MACE-MPA-0 (machine-learned potential) gives Mg<sub>2</sub>CdCo<sub>3</sub>O<sub>6</sub> (R3) (remark: not the ground state; without LO-TO splitting) a highest Γ-point phonon frequency of 531 cm⁻¹.
PET-MAD-S 1.6 (machine-learned potential) predicts that CoZr3Ni2Si3 (P3m1) (-3% biaxial strain in the (0001) plane) has a volume per atom of 16 Å3/atom.
PBE+D3(BJ) predicts that ZrSiTe (P4/nmm) (uniaxial strain ∥ [110]: -3%, transverse dimensions constant) has an energy difference ΔE with respect to the unstrained lattice of 15.95 meV/atom and an applied uniaxial stress (σ > 0 for tension) of -8.387 GPa.
PBE+U gives a sheet of MnBiSbTe4 a net magnetic moment μ of 0.7 μB/atom.
PET-OMat-S (machine-learned potential) predicts that Ta<sub>2</sub>ZrN<sub>3</sub> (P-6) has a minimum optical phonon frequency ω<sub>min</sub> at the Γ point (imaginary modes negative) of 152.2 cm⁻¹.
rVV10 gives CaCdPF (P4/nmm) a theoretical minimum direct band gap of 1.065 eV.
LDA gives CdSrHg<sub>2</sub> (Fm-3m) a density of states within about 0.2 eV of the Fermi energy of 0.436 states/eV per atom and a mean carrier speed at the Fermi energy of 8.923 10⁵ m/s.
PBEsol gives Ge4SeTe3 (C2/m) (at 4 GPa) a volume per atom of 23 Å3/atom.
When unstrained HgCl (calomel, tetragonal, I4/mmm) is measured, the density is 7.15 g/cm³. When unstrained HgCl (calomel, I4/mmm) is measured, a = 4.478, c = 10.91 Å (299 K, X-ray diffraction). r2SCAN+D3(BJ) predicts that HgCl (I4/mmm) (-1% biaxial strain in the (100) plane) has a c lattice constant of 10.93 Å, a volumetric mass density of 7.207 g/cm^3, a mean NN distance of 2.448 Å, a min. Hg–1NN distance of 2.448 Å, a longest Hg bond length in the first coordination shell of 2.565 Å and an ε<sub>⊥</sub> (normal to the (100) plane) of 1.832 %.
As measured, HfN (Fm-3m) has a volume of 11.53 Å³/atom (diffraction). PBEsol gives rock-salt HfN (Fm-3m) (remark: doubtful) a volume per atom of 11 Å3/atom.
PBEsol predicts that ScTe (Fm-3m) has a heat of formation of -1.2 eV/atom.
MACE-MPA-0 (machine-learned potential) predicts that Pb<sub>2</sub>TeSe<sub>5</sub> (C2/c) has a minimum optical phonon frequency ω<sub>min</sub> at the Γ point (imaginary modes negative) of -85.49 cm⁻¹.
PBE predicts that wurtzite AlN (P6<sub>3</sub>mc) ([0001]–[1-100] shear strain: +1.2%) has a mean NN distance of 1.900 Å, a min. N–1NN distance of 1.899 Å and a longest N bond length in the first coordination shell of 1.914 Å.
GFN1-xTB (tight binding) predicts that ZrTi<sub>3</sub>O<sub>8</sub> (Cm) ((100)-plane biaxial strain: +2.4%) has a volume per atom of 12 Å3/atom.
rev-vdW-DF2 predicts that PbZnBiBr (P-6m2) has an a-axis length of 3.600 Å, a c lattice constant of 21.12 Å, a volumetric mass density of 7.868 g/cm^3 and a mean NN distance of 2.907 Å.
r2SCAN+D3(BJ) gives BiAs (P6<sub>3</sub>/mmc) (remark: doubtful) a density of states within about 0.2 eV of the Fermi energy of 0.283 states/eV per atom.
AM05 predicts that Ge<sub>3</sub>SiO<sub>8</sub> (Cmmm) ((100)-plane biaxial strain: +0.5%) has a m<sub>e</sub>* of 0.25 m0.
SevenNet-l3i5 (machine-learned potential) gives EuGaAl<sub>3</sub> (I-4m2) (remark: without LO-TO splitting) a highest Γ-point phonon frequency of 352 cm⁻¹.
PBE+D2 gives a freestanding sheet of SnI<sub>2</sub> a theoretical minimum direct band gap of 2.426 eV.
HSE06@PBE predicts that Hf<sub>3</sub>ZrO<sub>8</sub> (Amm2) (uniaxial strain ∥ [001]: +2%, transverse dimensions constant) has a theoretical energy band gap of 6.5 eV.
SevenNet-l3i5 (machine-learned potential) predicts that spinel CuCo<sub>2</sub>Se<sub>4</sub> has a volume per atom of 18 Å3/atom.
PBEsol gives In2Ga3As5 (C2) a heat of formation of -0.3 eV/atom.
SevenNet-l3i5 (machine-learned potential) gives Nb<sub>2</sub>GeC (P3m1) a C<sub>44</sub> of 12.60 GPa, a VRH Poisson's ratio of 0.399, a longitudinal sound velocity v<sub>l</sub> (polycrystalline) of 4.748 km/s, a polycrystalline transverse sound velocity of 1.946 km/s and a Debye characteristic temperature from elastic data of 254.3 K.
WC gives NiCu (Pm-3m) (remark: doubtful) a net magnetic moment μ of 0.1 μB/atom.
PBEsol gives InAlPAs (Pmm2) a theoretical energy band gap of 1.0 eV.
MACE-MPA-0 (machine-learned potential) gives NaLi2H3 (P-3m1) (+2% uniaxial strain along [11-20]) an energy difference ΔE with respect to the unstrained lattice of 0.868 meV/atom and an applied uniaxial stress (σ > 0 for tension) of 1.379 GPa.
r2SCAN+rVV10 predicts that Cd<sub>5</sub>ZnS<sub>5</sub>Se (P2) has a m<sub>e</sub>* of 0.14 m0.
PBE gives TaNbC (P-3m1) ((11-20)-plane biaxial strain: -0.75%) (remark: without LO-TO splitting) a highest Γ-point phonon frequency of 647 cm⁻¹.
In the lab, unstrained RuO2 (rutile, P42/mnm) shows a band gap of 0 eV (metallic, no gap). optB88-vdW predicts that rutile-type RuO<sub>2</sub> (uniaxial strain ∥ [001]: -0.5%) has a theoretical energy band gap of 0.0 eV.
MACE-MPA-0 (machine-learned potential) predicts that Ga<sub>2</sub>NAs (R3m) ([11-20]–[0001] shear strain: +0.75%) has an energy difference ΔE with respect to the unstrained lattice of 0.096 meV/atom and a shear stress component of 0.238 GPa.
PBE predicts that Hf4Nb5Fe4Sn (I4/mcm) has a net magnetic moment μ of 0.0 μB/atom.
r2SCAN gives In<sub>3</sub>GaPAs<sub>3</sub> (Pm) ((100)-plane biaxial strain: +2.4%) an energy difference ΔE with respect to the unstrained lattice of 8.121 meV/atom and an average of the two in-plane principal stresses (tension taken as positive) of 2.051 GPa.